Calculated properties

We ran r2SCAN on a (0 0 1) slab of lead zinc niobate (Pb₃ZnNb₂O₉) (space group Cm) (remark: may be polar) and found that its surface energy per unit area is 0.86 J/m^2.
We ran HSE06+D3 on As2Se3 (space group R-3m) and found that its calculated band gap is 0.59 eV. Measurements on As2Se3 (amorphous) find an optical gap of 1.76 eV (298 K, Tauc gap).
When GaTeCl(0 1 0) surface (space group Pnnm) is calculated with r2SCAN+rVV10, the IP is 6.78 eV.
When BaLaCuTe₃ (space group Cmcm) is calculated with r2SCAN+rVV10, the volume is 33.3 Å³/atom. Experiment gives BaLaCuTe3 (Pnma) a volume of 32.60 Å³/atom (diffraction).
We ran r2SCAN on FePd₅ (space group Cmmm) and found that its elongation of the equilibrium crystal habit is 1.01, its flatness of the Wulff construction is 1.06, its surface energy weighted by Wulff facet area fractions is 1.66 J/m^2, its nanoparticle formation energy (size 5 nm) is 0.058 eV/atom and its degree of sphericity of the equilibrium crystal habit is 0.94.
We ran r2SCAN on La₂₇Ir₁₇Zn(1̄ 1 1) surface (space group P1) and found that its surface energy per unit area is 0.77 J/m^2.
When Ag₂CdGeTeSe₃ (space group P1) is calculated with the study of doping limits (r2SCAN+rVV10, against HSE06's band edges), the EF − EV at the p-type doping limit is 0.32 eV and the n-type Fermi-level limit below EC is 0.31 eV.
We ran HSE06 on RaTaO₂N (space group P4/mmm) and found that its calculated band gap is 1.36 eV.